| compound | space group | theory | result | expt. |
|---|---|---|---|---|
| rhombohedral dibismuth triselenide | R-3m, no. 166 | PBE+D3(BJ) | V/N 28 Å3/atom | volume 28.38 Å³/atom (diffraction) |
| trigonal Co2PCl | P3m1, no. 156 | PET-OMat-S (machine-learned potential) | ΔHf -0.1 eV per atom | - |